At the DFT-PBEsol level, the fcc copper(1 1 0) surface (11.3 Å film) shows a surface energy per unit area of 1.9 J/m². Experimentally, Cu (Fm-3m) has a mean surface energy of 1.67 J/m² (solid-vapour, used for boundary data at 1065 C).
At the DFT-PBE level, a neutral H interstitial in ZrN in I4/mmm (under -3% of biaxial strain in the (001) plane, 32-atom cell) shows a DOS near EF (about ±0.4 eV) of 0.297 states/eV per atom.
According to DFT-r2SCAN, In4PAsSb2 in R3m (under -0.5% of biaxial strain in the (0001) plane) has a DOS near EF (about ±0.4 eV) of 0.046 states/eV per atom.
According to DFT-PBE, the W2MoSi6(0 0 1) surface in C222 (6.6 Å film) has a mean nearest-neighbor separation of 2.536 angstrom, a z_max − z_min of the slab's atomic positions of 4.552 angstrom and a shortest interatomic distance of 2.455 angstrom.
According to DFT-PBEsol, a neutral lutetium vacancy in LuScNi2Sb2 in R3m (24-atom cell, from the pure elements) has a defect formation enthalpy ΔHf of 3.9 eV.
At the RPBE level, CsRbPt3S4 in Fmm2 (remark: doubtful: it relaxed to a cell whose proportions differ from the given one's by over 8%) shows an E_form of -0.7 eV per atom.
According to rev-vdW-DF2, a 2D sheet of BiMoN3 in P4mm (2 layers) has a DOS near EF (about ±0.2 eV) of 0.419 states/eV per atom.
According to DFT-r2SCAN, the (100) surface of rutile SnO2 in P42/mnm (7.2 Å film) has an ionization potential of 8.3 eV. In experiments on SnO2 (P42/mnm), the ionisation energy is 7.9 eV.
At the DFT-PBEsol level, neutral antisite magnesium on the cadmium sublattice in ordered Mg0.75Cd0.25O in Pm-3m (32-atom cell, from the pure elements) (remark: doubtful) shows a defect formation enthalpy ΔHf of -4.5 eV.
At the DFT-PBEsol level, SnGe5C6 in P31m shows a bulk modulus K of 176 GPa.
According to revPBE+D3(BJ), In2AlAs3 in Pm has a conduction-band effective mass of 0.03 m_e.
At the DFT-PBEsol level, Al3AsSb2 in P3m1 shows a G_Hill of 30.36 GPa, an E_Hill of 77.60 GPa, an elastic stiffness constant C11 of 102.1 GPa and an elastic stiffness constant C12 of 39.28 GPa.
According to optB88-vdW, Hf2ZrS6 in C2/m (remark: doubtful) has a conduction-band effective mass of 0.58 m_e.
According to DFT (LDA), a 2D sheet of SnPtSe4 in C2/m (2 layers) has an ionization potential of 5.5 eV.
At the HSE06@PBE level, a sheet of YBiTe3 in R3m (1 layer) (remark: doubtful) shows an ionization potential of 6.4 eV.
According to DFT-PBEsol, a (1 1 0) slab of orthorhombic tridymite (silica) in C222_1 (13.1 Å film) has a mean nearest-neighbor separation of 1.586 angstrom, a z_max − z_min of the slab's atomic positions of 11.60 angstrom and a shortest interatomic distance of 1.531 angstrom.
According to DFT-PBE, WPtTe4 in P2_1/m (remark: doubtful: it includes the strain energy of another functional's geometry) has an E_form of -0.1 eV per atom.
At the DFT (LDA) level, the (10-10) surface of HfZr2N3 in P-3m1 (5.5 Å film) shows a workfunction of 3.6 eV.
According to optB88-vdW, Al3Ag in Pm-3m has an atomic volume of 17 Å³/atom.
At the DFT-r2SCAN level, corundum-type indium oxide in R-3c shows an atomic volume of 13 Å³/atom. As measured, it has a volume of 12.61 Å³/atom (diffraction).
According to DFT-r2SCAN, the (110) surface of PdNiGe2 in Pmm2 (9.7 Å film) (remark: doubtful) has a DOS near EF (about ±0.2 eV) of 0.293 states/eV per atom.
According to DFT-PBE, the (111) surface of L12 PtFe3 in Pm-3m (6.5 Å film) has a DOS near EF (about ±0.2 eV) of 1.323 states/eV per atom, a spin polarisation near the Fermi level of -74.01 % and a maximum local spin moment of 2.886 μ_B.
At the PET-MAD-S 1.6 (machine-learned potential) level, epsilon-tantalum nitride in P-62m shows an atomic volume of 11 Å³/atom. In experiments on it, the volume is 11.34 Å³/atom (diffraction).
According to HSE06@PBE, a 2D sheet of ZrSSe in P3m1 (3 layers) (remark: doubtful: the k-mesh, or the interpolation on it, may be too coarse) has a calculated lowest direct band-gap energy E_dir of 2.188 eV.